- brookite TiO2 (#61): SevenNet-l3i5 (machine-learned potential) volume 11.0 Å³ per atom [lab value: volume = 10.72 Å³/atom (diffraction)]
- wurtzite CdTe: RPBE+D3 volume 35.8 Å³ per atom [lab value: CdTe (F-43m): volume = 34.01 Å³/atom (diffraction)]
- CoPtSi2 (#4), ε_biax = -2% in the (001) plane: DFT (PBE) volume 12.8 Å³ per atom
- HfTi4N5 (#87), [001] axis strained uniaxially by +3%: r2SCAN meta-GGA volume 10.2 Å³ per atom
- SrPbTi2O6 (P4/mmm): AM05 volume 12.1 Å³ per atom
- h-BN (#194): GFN1-xTB (tight binding) volume 9.2 Å³ per atom [lab value: volume = 9.04 Å³/atom (diffraction)]
- Pb3Si3C2 (#156): DFT-LDA volume 22.5 Å³ per atom
- TiSiO4 (#3), ε_biax = -3% in the (100) plane: rigid-ion Morse (force field) volume 14.7 Å³ per atom
- PbAl2ZrO6 (#123), P = 8 GPa: DFT (PBEsol) volume 9.8 Å³ per atom
- MgB2ZrO6 (#148): DFT-LDA volume 9.7 Å³ per atom
- Mg2Hg3Te5 (#44): PET-OMat-S+D3(BJ) (machine-learned potential) volume 34.2 Å³ per atom
- GeSi7 (#156): DFT (PBEsol) volume 20.3 Å³ per atom
- MoPI (#187), P = 3 GPa: PBE+D3(BJ) volume 19.1 Å³ per atom
- ScAlP2 (#156): PET-OMAD-S (machine-learned potential) volume 22.9 Å³ per atom
- ZrCl4 (P2/c), -1.2% uniaxial strain along [100]: PBE+D3(BJ) volume 27.4 Å³ per atom [lab value: unstrained ZrCl4 (P2/c): volume = 27.82 Å³/atom (diffraction)]
- GaBPAs (#156): r2SCAN+D4 volume 16.7 Å³ per atom
- GaAl5N3P3 (P3m1): r2SCAN meta-GGA volume 15.0 Å³ per atom
- cubic double perovskite BaBiO3: DFT (PBE) volume 17.7 Å³ per atom [lab value: volume = 16.90 Å³/atom (diffraction)]
- LuScAl2O6 (#14): DFT (PBE) volume 11.3 Å³ per atom
- orthorhombic BaTiO3, ε_biax = -1.2% in the (100) plane: rigid-ion Morse (force field) (remark: doubtful) volume 12.7 Å³ per atom [lab value: unstrained BaTiO3 (Amm2): volume = 12.87 Å³/atom (diffraction)]
- Ti5Mo2C3N4 (#44), ε_biax = -3% in the (100) plane: PET-OMAD-S (machine-learned potential) volume 9.3 Å³ per atom
- LiBiO3 (#161): DFT (PBEsol) volume 11.6 Å³ per atom
- HgZnSe2 (P63mc): DFT (PBE) volume 27.1 Å³ per atom
- Cu3V2MnO6 (#12): PBE+U volume 12.0 Å³ per atom
- CdZnTe2 (#115), [100] axis strained uniaxially by -1%: DFT (PBE) volume 33.1 Å³ per atom
- InAlN2 (P-4m2): MACE-MPA-0+D3(BJ) (machine-learned potential) volume 12.7 Å³ per atom
- wurtzite BeSe: DFT (PBE) volume 17.4 Å³ per atom
- B2 CuZn: optB88-vdW volume 12.8 Å³ per atom [lab value: volume = 12.77 Å³/atom (diffraction)]
- Mg7ZnO8 (P2/m), +1.5% biaxial strain in the (010) plane: rigid-ion Morse (force field) volume 9.7 Å³ per atom
- MnRh2O4 (#227), ε_biax = -1.2% in the (001) plane: DFT (PBEsol) volume 11.0 Å³ per atom
- Mg3ZnO4 (#166): RPBE+D3 volume 9.7 Å³ per atom
- TiWAl2 (P4/mmm): EAM (force field) volume 17.4 Å³ per atom